Computed values

When CaMgSi2O6 (C2/c) is measured, the bulk modulus is 113 GPa (clinopyroxene, elasticity measurement). We ran PBE on diopside (calcium magnesium disilicate) (C2/c) and found that its bulk modulus is 98 GPa. In the lab, CoF2 (P42/mnm) shows a bulk modulus of 102 GPa. When rutile cobaltous fluoride is calculated with vdW-DF3-opt2, the bulk modulus is 112 GPa. When RbCl (Fm-3m) is measured, the bulk modulus is 18.7 GPa (4.2 K). We ran PBEsol on rock-salt rubidium chloride and found that its bulk modulus is 16 GPa. We ran r2SCANh on orthorhombic NiCeC<sub>2</sub> (Amm2) and found that its bulk modulus is 139 GPa. Measurements on IrAs3 (Im-3) find a bulk modulus of 150 GPa (skutterudite). When IrAs3 (Im-3) is calculated with r2SCAN, Reuss's bound at 300 K, the bulk modulus is 140 GPa. When YbP (Fm-3m) is measured, the bulk modulus is 104 GPa (295 K, synchrotron powder X-ray diffraction under pressure). When YbP (Fm-3m) is calculated with RPBE, the bulk modulus is 60 GPa. In the lab, CrN (Fm-3m) shows a bulk modulus of 257 GPa (powder, 300 K, synchrotron X-ray diffraction in a large-volume press). We ran r2SCAN+D4 on rock-salt chromium(III) nitride (Fm-3m) and found that its bulk modulus is 273 GPa. When BaMnF4 (Cmc21) is calculated with MS2, Reuss's bound, as under hydrostatic pressure, the bulk modulus is 53 GPa. Experiment gives V3Si (Pm-3n) a bulk modulus of 176 GPa (300 K). When A15 trivanadium silicide (Pm-3n) is calculated with LDA, the bulk modulus is 224 GPa. When Hf3N4 (I-43d) is measured, the bulk modulus is 227 GPa (cubic (c-Hf3N4)). When cubic trihafnium tetranitride is calculated with r2SCAN, Reuss's bound at 300 K, the bulk modulus is 196 GPa. When NaNiO2 (C2/m) is measured, the bulk modulus is 119.6 GPa (monoclinic Jahn-Teller distorted layered, 290 K, high-pressure neutron powder diffraction). When O'3-sodium nickel dioxide is calculated with AM05, Reuss's bound, as under hydrostatic pressure, the bulk modulus is 107 GPa. In experiments on MgWO4 (P2/c), the bulk modulus is 160 GPa (wolframite, powder, high-pressure x-ray diffraction). When wolframite-type MgWO4 (P2/c) is calculated with PBE+U, the bulk modulus is 134 GPa. In experiments on BiFeO3 (R3c), the bulk modulus is 100 GPa (powder, synchrotron XRD in a diamond anvil cell at room temperature). When rhombohedral bismuth iron oxide (R3c) is calculated with r2SCAN0, the bulk modulus is 101 GPa. Experimentally, CsI (Pm-3m) has a bulk modulus of 12.6 GPa (adiabatic). When CsCl-type caesium iodide is calculated with PBEsol, the bulk modulus is 13 GPa. Experiment gives GdAl2 (Fd-3m) a bulk modulus of 80 GPa. When GdAl2 (Fd-3m) is calculated with r2SCANh, the bulk modulus is 83 GPa. When ZnFe2O4 (Fd-3m) is measured, the bulk modulus is 174 GPa (powder, synchrotron X-ray diffraction in He or Ne). We ran r2SCAN on spinel zinc iron oxide and found that its bulk modulus is 185 GPa.